{"formula": "RuO2 (ruthenium(IV) oxide)", "sg": "P42/mnm", "case": "(001)-oriented surface, 6.2 Å thick film", "xc": "DFT-PBE", "surface formation energy [J/m^2]": 1.6}
{"formula": "CrSi2", "sg": "I4/mmm", "case": "(110) surface, 8.7 Å film", "xc": "DFT-PBE", "remark": "doubtful", "average nearest-neighbor distance ⟨dNN⟩ [Å]": 2.431, "film thickness (nucleus to nucleus) [Å]": 6.614, "smallest interatomic separation [Å]": 2.403}
{"formula": "BN (boron nitride)", "sg": "P-6m2", "xc": "HSE06@PBE", "calculated direct gap Eg,dir [eV]": 5.801, "measured": "BN (hexagonal (layered), P63/mmc): smallest direct gap = 6.42 eV (film, 300 K, photocurrent excitation spectroscopy)"}
{"formula": "AlBP2", "sg": "P-4m2", "xc": "r²SCAN+D3(BJ)", "atomic volume [A^3/atom]": 16}
{"formula": "TaSiC2", "sg": "P63mc", "case": "neutral Si vacancy, 32-atom cell, from the pure elements", "xc": "PET-MAD-S 1.6 (machine-learned potential)", "E_form [eV]": 4.2}
{"formula": "Nb2HfCN2(10-10) surface", "sg": "P-3m1", "case": "10.9 Å thick film", "xc": "DFT-PBEsol", "WF [eV]": 4.2}
{"formula": "AlGa3P2As2", "sg": "P3m1", "case": "neutral aluminum interstitial (Al_{i}), supercell size: 32 atoms, reference: pure elements", "xc": "PBE+D3", "remark": "doubtful: it includes the strain energy of another functional's geometry", "E_form [eV]": 2.5}
{"formula": "SnPb2O3", "sg": "P21/m", "case": "sheet, 2-layer", "xc": "HSE06@PBE", "calculated direct gap Eg,dir [eV]": 2.646}
{"formula": "SnZrTe10", "case": "sheet", "xc": "DFT-PBE", "D(E) averaged from about 0.4 eV below to about 0.4 eV above EF [states/eV per atom]": 0.403}
{"formula": "defect chalcopyrite cadmium aluminum selenide", "case": "bismuth dopant on a cadmium site (Bi_{Cd}), on 1 of 5 sublattice sites", "xc": "DFT-r2SCAN", "substitution energy E_sub [eV]": 2.5}
{"formula": "In3P2As", "sg": "I-4m2", "xc": "LAK", "remark": "doubtful: it includes the strain energy of another functional's geometry", "E_form [eV atom⁻¹]": -0.5}
{"formula": "InPt5P", "sg": "P4/mmm", "case": "neutral antisite indium on the phosphorus sublattice (In_{P}), 28-atom simulation cell", "xc": "DFT-PBE", "D(E) averaged from about 0.4 eV below to about 0.4 eV above EF [states/eV per atom]": 0.285}
{"formula": "NbTaN", "sg": "P1", "xc": "DFT-PBEsol", "D(E) averaged from about 0.4 eV below to about 0.4 eV above EF [states/eV per atom]": 0.391, "mixing enthalpy with respect to P-31m Nb2N and P-31m Ta2N [meV atom⁻¹]": -4.660}
{"formula": "ZrSSe", "case": "sheet", "xc": "DFT-HSE06", "ionization potential [eV]": 6.6}
{"formula": "Cs2S3 (dicesium trisulfide)", "sg": "Cmc21", "xc": "DFT-PBE", "lattice parameter a [Å]": 7.827, "lattice constant b [Å]": 11.16, "unit cell dimension c [Å]": 8.410, "volumetric mass density [g/cm3]": 3.272, "average nearest-neighbor distance ⟨dNN⟩ [Å]": 2.642, "smallest interatomic separation [Å]": 2.101, "measured": "a = 7.712, b = 10.939, c = 8.111 Å (diffraction, on the paper's own axes), density = 3.47 g/cm³"}
{"formula": "Pt2GeSi", "case": "(100) film, approximately 10 Å in thickness, {110}-oriented in the parent tetragonal frame, lead in place of the outermost germanium", "xc": "r²SCAN+rVV10", "D(E) averaged from about 0.2 eV below to about 0.2 eV above EF [states/eV per atom]": 0.256}
{"formula": "Cr5Te3S5", "sg": "Cm", "xc": "DFT-PBEsol", "atomic volume [A^3/atom]": 19}
{"formula": "CoRh(11-20) surface", "sg": "P-6m2", "case": "4.0 Å thick film", "xc": "revPBE", "WF [eV]": 4.0}
{"formula": "CaSb2 (calcium diantimonide)", "sg": "P21/m", "case": "(010)-oriented surface, 8.6 Å thick film", "xc": "DFT-PBE", "WF [eV]": 3.8}
{"formula": "MoSnPtSe6", "sg": "R3", "case": "sheet, 1-layer", "xc": "PET-OMAD-S (machine-learned potential)", "remark": "doubtful: it includes the strain energy of another functional's geometry", "E_form [eV atom⁻¹]": -0.3}
{"formula": "Sn2Hf(0001) surface", "sg": "P6222", "case": "10.3 Å thick film", "xc": "DFT-PBE", "average nearest-neighbor distance ⟨dNN⟩ [Å]": 2.955, "film thickness (nucleus to nucleus) [Å]": 7.984, "smallest interatomic separation [Å]": 2.892}
{"formula": "InAlPSb", "sg": "R3m", "case": "(11-20) surface, 10.7 Å film", "xc": "PBEsol+D3(BJ)", "electron affinity (EA) [eV]": 4.1}
{"formula": "W2NbTaSe8", "sg": "Pmm2", "xc": "rev-vdW-DF2", "D(E) averaged from about 0.4 eV below to about 0.4 eV above EF [states/eV per atom]": 0.383}
{"formula": "CeLaFe2Si2", "sg": "P4mm", "case": "Sr substituting for La, 1 in 4", "xc": "LAK", "remark": "doubtful: it includes the strain energy of another functional's geometry", "substitution energy E_sub [eV]": 1.1}
{"formula": "As2Se3 (arsenic selenide)", "sg": "R-3m", "case": "sheet, 2-layer", "xc": "HSE06+D3(BJ)", "electron affinity (EA) [eV]": 4.5}
{"formula": "CdNaP", "sg": "P63mc", "case": "neutral sodium monovacancy (V_{Na}), supercell size: 24 atoms, reference: pure elements", "xc": "DFT-r2SCAN", "E_form [eV]": 2.0}
{"formula": "SiC", "sg": "P63/mmc", "case": "(10-10) surface, 12.4 Å film", "xc": "DFT-PBE", "D(E) averaged from about 0.2 eV below to about 0.2 eV above EF [states/eV per atom]": 0.353}
{"formula": "PtPb4", "sg": "P4/nbm", "case": "(101) surface, 6.7 Å film", "xc": "r²SCAN+SOC", "calculated band gap [eV]": 0.0, "measured": "bulk PtPb4 (tetragonal, related to C16, P4/nbm): band gap = 0 eV (a metal, no gap)"}
{"formula": "HfZrN2", "sg": "C2/m", "case": "(010) surface, 6.4 Å film", "xc": "DFT-PBEsol", "D(E) averaged from about 0.2 eV below to about 0.2 eV above EF [states/eV per atom]": 0.435}
{"formula": "K4ZnP2", "sg": "R-3m", "case": "(11-20) surface, 11.3 Å film", "xc": "LAK", "calculated band gap [eV]": 0.8}
{"formula": "Al2ScGaB2N6", "sg": "Cm", "xc": "DFT-PBE", "atomic volume [A^3/atom]": 11}
{"formula": "GaInSSe", "sg": "P-6m2", "case": "phosphorus dopant on a selenium site (P_{Se}), on 1 of 8 sublattice sites", "xc": "DFT (LDA)", "remark": "doubtful: the moment doesn't fit the electron count, so bands are partly filled on this k-mesh", "total magnetic moment per cell [μB]": 0.555, "highest spin moment of any atom [μB]": 0.132}